DFT results

| formula | space group | functional | remark | net magnetization [Bohr magnetons per atom] | experiment |
|---|---|---|---|---|---|
| Zn2Be2SeS3 | P21, #4 | r2SCAN+rVV10 | - | 0.00 | - |
| LiAlSi2As4 | I-4, #82 | r2SCAN | - | 0.00 | - |
| Li2Zr6Ta3C6O6 | C2/m, #12 | r2SCAN | - | 0.00 | - |
| Ni2PtIrO8 | Cmmm, #65 | r2SCAN+U | the magnetic order is undecided | 0.33 | - |
| Tl7Pb15Bi5O | R3m, #160 | r2SCAN+rVV10 | - | 0.00 | - |
| Sr6AlZr2Ge2TaO18 | I4/m | r2SCAN | - | 0.00 | - |
| AgMgGaSe3 | Cm, #8 | r2SCAN+rVV10 | - | 0.00 | - |
| TiFeCoSi | R-3m | r2SCAN | - | 0.00 | TiFeCoSi (F-43m): saturation moment per atom 0.3108 μB (magnetometry) |
| Cu5Sc3In2O10 | P-1 | r2SCAN | - | 0.00 | - |
| Zr4Fe7Si | R-3m | r2SCAN | the magnetic order is undecided | 0.97 | - |
| Ba3HgSnSe2S2F4 | C2221, #20 | r2SCAN | - | 0.00 | - |
| CuMnSe2 | R3m, #160 | r2SCAN | - | 1.01 | - |